DFT results

CrZr4NbN6 [P-3m1], on the lattice of CrTi4NbN6 by LAK -> calculated band gap 0.00 eV
BiN<sub>4</sub>Sc<sub>3</sub> [C2/m, #12] by PBEsol -> atomic volume 12.5 A^3/atom
tin monoselenide, free-standing 2D crystal, in-plane strain: +0.75%, biaxial by HSEsol -> IP 4.81 eV
CoNiSi<sub>4</sub> [C2/m, #12], +1.5% [001] uniaxial strain by PET-MAD-S 1.6 (machine-learned potential) -> E<sub>strain</sub> 1.861 meV/atom, uniaxial stress σ (positive in tension) 3.199 GPa
ordered Sn<sub>0.25</sub>Si<sub>0.75</sub>O<sub>2</sub> [C2, #5] by rigid-ion Morse (force field) (remark: without LO-TO splitting) -> highest phonon wavenumber at q = 0 (without LO–TO splitting) 1057 1/cm
HfZrN2 [P4/mmm] by r²SCAN -> atomic volume 11.8 A^3/atom
GaAlP2 [P-4m2], on the lattice of GaAlAs2 by SevenNet-l3i5 (machine-learned potential) (remark: without LO-TO splitting) -> highest phonon wavenumber at q = 0 (without LO–TO splitting) 343 1/cm
ordered GaSb<sub>0.2</sub>As<sub>0.8</sub> [R3m, #160] by PBE -> E<sub>form</sub> -0.29 eV atom⁻¹
Ta2W2Mo [Fmm2] by r²SCAN -> density of electronic states g(E) within roughly 0.2 eV on either side of the Fermi level 0.543 states/eV per atom
C<sub>4</sub>NbW<sub>3</sub> [P4/mmm, #123] by PBEsol -> density of electronic states g(E) within roughly 0.2 eV on either side of the Fermi level 0.491 states/eV per atom
Cl<sub>2</sub>FeNiP<sub>2</sub> [Pm, #6], P = 6 GPa by LDA -> atomic volume 14.1 A^3/atom
MgO<sub>8</sub>Sn<sub>7</sub> [R3m, #160] by vdW-DF-C09 -> CBM effective mass 0.89 m_0
CaHfMoO<sub>6</sub> [P312, #149] by PBEsol -> ρ 5.752 g/cc, mean nearest-neighbor separation 1.987 Å, a-axis lattice constant 5.273 Å, c 4.921 Å, mean bond length between the Hf site and its 6 nearest neighbours 2.060 Å
CsP<sub>2</sub>Re<sub>2</sub> [I4/mmm, #139], lattice parameters set to CsMn<sub>2</sub>P<sub>2</sub> values by PBEsol -> calculated band gap 0.00 eV
cerium monosilicide [Pnma, #62] by PBE -> density of electronic states g(E) within roughly 0.2 eV on either side of the Fermi level 2.901 states/eV per atom, spin polarization P close to the Fermi level 54.44 %, largest local magnetic moment (spin contribution) 0.664 μ_B
CrB [Pnma] by MACE-MPA-0 (machine-learned potential) -> E<sub>form</sub> -0.53 eV atom⁻¹; vs experimental value: CrB (Cmcm): formation enthalpy = -75.31 kJ/mol (298 K)
rhombohedral silver bismuth selenide [R-3m, #166] by PBE0@PBE -> calculated band gap 1.19 eV; vs experimental value: AgBiSe2 (P-3m1): band gap = 0.6 eV (at an unstated temperature)
ordered Ta<sub>0.5</sub>Nb<sub>0.5</sub>P [Imm2, #44], -0.5% [100] uniaxial strain by PBE (remark: doubtful: the k-mesh, or the interpolation on it, may be too coarse; without LO-TO splitting) -> highest phonon wavenumber at q = 0 (without LO–TO splitting) 393 1/cm
ω-tantalum by PBE (remark: doubtful: the average over energy may be far from the value at the Fermi level itself, and can even change the other way) -> density of electronic states g(E) within roughly 0.2 eV on either side of the Fermi level 1.091 states/eV per atom
MgFeNi4O8 [F-43m] by PBE+U -> largest local magnetic moment (spin contribution) 4.180 μ_B
NbS<sub>8</sub>W<sub>3</sub> [P6<sub>3</sub>/mmc, #194] by LDA (remark: doubtful: it includes the strain energy of another functional's geometry) -> E<sub>form</sub> -1.06 eV atom⁻¹
CoFePd<sub>2</sub> [F-43m, #216] by PBE -> E<sub>form</sub> 0.10 eV atom⁻¹
CaO<sub>9</sub>Sr<sub>2</sub>Ti<sub>3</sub> [P4/mmm, #123], P = 1.5 GPa by PBEsol (remark: doubtful) -> harmonic mean of the directional hole effective masses 1.121 m_0
Al<sub>2</sub>CoCu [P4/mmm, #123] by revPBE -> C<sub>13</sub> 124.1 GPa, C<sub>33</sub> 169.3 GPa, C<sub>44</sub> 118.5 GPa, VRH Poisson's ratio 0.286, polycrystalline longitudinal elastic wave velocity v<sub>l</sub> 6.434 km s⁻¹, S-wave velocity of the polycrystalline material 3.525 km s⁻¹